DFT results

At the GGA-PBEsol level, WMoO6 [P4/nmm] (-3% biaxial strain in the (001) plane) shows an a-axis length of 5.143 Å, a c lattice constant of 8.269 Å, a theoretical density of 5.705 g cm⁻³, a nearest-neighbor distance averaged over all atoms of 1.790 Å, a shortest O–neighbor distance in the first coordination shell of 1.712 Å and a d_max from O to its first coordination shell of 1.869 Å.
At the DFT-LDA level, BAl7N8 [Cm] (remark: doubtful: it includes the strain energy of another functional's geometry) shows a formation enthalpy of -1.65 eV atom⁻¹.
According to GGA-PBEsol, monoclinic Ba₂PbGeF₁₂ [C2/m] (-1.5% uniaxial strain along [010]) has a d_max from Ge to its first coordination shell of 1.826 Å and an average lateral strain of 0.492 %.
At the PET-MAD-S 1.6 (machine-learned potential) level, orthorhombic La₂AlTaO₇ [Cmmm] shows a volume per atom of 14.2 Å³ per atom.
According to GGA-PBEsol, tetragonal FeMn₃Zn₄ [P4/mmm] (+3% biaxial strain in the (001) plane) has an out-of-plane strain ε⊥ for the (001) orientation of -4.257 %.
In experiments on AlBO3 (R-3c), the volume is 7.91 Å³/atom (diffraction). At the PET-OMAD-S (machine-learned potential) level, calcite-type AlBO3 [R-3c] shows a volume per atom of 7.9 Å³ per atom.
According to r2SCAN meta-GGA, tetragonal potassium tetrafluoroargentate(II) [I4/mmm] (+0.75% biaxial strain in the (110) plane) has an a-axis length of 4.252 Å, a c lattice constant of 13.55 Å, a theoretical density of 3.552 g cm⁻³, a nearest-neighbor distance averaged over all atoms of 2.285 Å, a shortest F–neighbor distance in the first coordination shell of 2.126 Å and a d_max from F to its first coordination shell of 2.249 Å.
According to r2SCAN meta-GGA, tetragonal Sn₂TiTaO₆ [P4/mmm] has a formation enthalpy of -2.28 eV atom⁻¹.
At the GGA-PBE level, NbWCo6 [P-6m2] (spins alternating (0001) planes) shows a theoretical density of 11.17 g cm⁻³ and a nearest-neighbor distance averaged over all atoms of 2.484 Å.
According to DFT-LDA, hexagonal MoHfS₄ [P6̄m2] has a lowest ω_opt(Γ) (< 0 if imaginary) of 28.85 cm-1.
At the GGA-PBEsol level, tetragonal Fe₂Co₃Pd₃ [P4mm] shows a magnetic moment per atom of 1.46 Bohr magnetons per atom.
In experiments on InSb (F-43m), the shear modulus is 23 GPa (isotropic average). In experiments on InSb (zincblende, F-43m), the Young's modulus is 61.9 GPa (isotropic polycrystal average). According to GGA-PBEsol, wurtzite indium monoantimonide (remark: doubtful) has a Hill-averaged shear modulus GH of 18.72 GPa, a Young's modulus E in the Hill approximation of 49.07 GPa, an elastic stiffness coefficient c11 of 69.62 GPa, an elastic stiffness coefficient c12 of 35.22 GPa, an elastic stiffness coefficient c13 of 23.96 GPa and an elastic stiffness coefficient c33 of 83.73 GPa.
According to PET-OMat-S (machine-learned potential), orthorhombic In₂GaAlN₄ [Ama2] has a volume per atom of 13.5 Å³ per atom.
According to MACE-MPA-0+D3(BJ) (machine-learned potential), tetragonal NaAg₂PS₄ [P4̄2c] has a highest zone-center phonon frequency of the computed cell of 522.5 cm-1 and an energy per atom referenced to the I4̄2m atomic arrangement of 53.36 meV/atom.
At the GGA-PBEsol level, monoclinic Rb₄Sb₃Br₃ [Cm] shows a volume per atom of 46.6 Å³ per atom.
At the GGA-PBE level, monoclinic InGa₃P₃As [Cm] shows an a-axis length of 13.28 Å, a lattice parameter b of 4.009 Å, a c lattice constant of 6.973 Å, a theoretical density of 4.467 g cm⁻³, a nearest-neighbor distance averaged over all atoms of 2.416 Å and an interaxial angle β in the conventional cell of 99.89 °.